Calculated properties

compound & symmetry & case & functional & remark & calculated minimum direct band gap [eV] & observed \\
\hline
In$_2$SeTe & R3m & nanosheet, N = 3 layers & PBE+D3 & - & 0.699 & - \\
h-gallium monotelluride & - & - & r²SCAN & - & 1.159 & GaTe (P63/mmc): smallest direct gap 1.45 eV (film, optical transmission) \\
(010) Cu$_2$InO$_4$Sc surface & C2/m & film thickness 4.9 Å & HSEsol & - & 1.874 & - \\
AlTaO$_4$ (aluminum orthotantalate) & C2/m & - & HSE06@PBE & - & 6.233 & - \\
ZnSe (zinc monoselenide) & - & (110)-oriented film, approximately 8 Å thick, with Te on the outermost Se sites & PBE0@PBE & - & 3.275 & - \\
KBiS$_2$ (potassium bismuth disulfide) & - & (11$\bar{2}$0)-oriented film, approximately 10 Å thick, with Ag on the outermost K sites & r²SCAN & - & 1.070 & - \\
Ga3AlP3As & Cm & - & HSE06@PBE & - & 2.101 & - \\
(11$\bar{2}$0) AlGaSb$_2$ surface & P3m1 & film thickness 4.4 Å & BLYP+D3 & - & 1.593 & - \\
(100) O$_4$SiW surface & Cmmm & film thickness 12.7 Å & r²SCAN & doubtful: the gap is so narrow that the bands may be crossed or inverted & 0.133 & - \\
Bi$_4$GeSe$_8$Sn & Cm & nanosheet, 1-layer & r2SCAN+D3(BJ) & doubtful: the gap is so narrow that the bands may be crossed or inverted & 0.384 & - \\
AlGa$_2$Li$_3$O$_6$ & C2/m & - & HSE06@PBE & - & 6.475 & - \\
BiBrCdS$_2$ & C2/m & - & HSE06@PBE & - & 2.565 & - \\
HfSSe & P-3m1 & - & GLLB-SC & - & 2.335 & - \\
MoS$_2$Se$_2$W & Cm & nanosheet, N = 2 layers & LDA (VWN) & - & 1.400 & MoS2Se2W (alloy, P63/mmc): optical gap 1.74 eV (nanostructure, UV-Vis absorbance) \\
Ge$_2$Sc$_2$Se$_2$Te$_3$ & Cm & - & GGA-PBE & - & 0.895 & - \\
(11$\bar{2}$0) As$_2$Ga$_3$Sb surface & P3m1 & film thickness 6.3 Å & HSEsol & - & 1.021 & - \\
(100) Pb$_2$Se$_3$Sn surface & I4/mmm & film thickness 8.6 Å & HSE & - & 1.459 & Pb2Se3Sn (alloy, Fm-3m): band gap 0.1 eV (film, doped, 2 K, infrared Landau-level magneto-spectroscopy) \\
(010) AlGa$_2$InP$_4$ surface & Cm & film thickness 7.8 Å & GGA-PBEsol & - & 1.788 & - \\
MgZnO2 & P-6m2 & (11-20) surface, 8.8 Å film & HSE06@PBE & - & 3.857 & MgZnO2 (alloy, P63mc): band gap 4.5 eV (film) \\
NaSb & P2$_1$/c & - & HSE06@PBE & - & 0.981 & band gap 0.82 eV \\
Ta2O5 & Pmmn & (010) surface, 13.0 Å film & PBE0@PBE & doubtful: the cell's symmetry or starting geometry may have kept it from a lower structure & 4.466 & bulk Ta2O5 (Amm2): band gap 4.0 eV (powder, diffuse reflectance) \\
α-PbO2-type SnO2 & Pbcn & - & PBEsol+D3(BJ) & - & 0.915 & SnO2 (Pbcn): band gap 3.74 eV (film, optical transmission) \\
SnSSe & P3m1 & - & r2SCAN+rVV10 & - & 1.359 & - \\
Cd$_2$SSe & R3m & - & rev-vdW-DF2 & - & 0.585 & - \\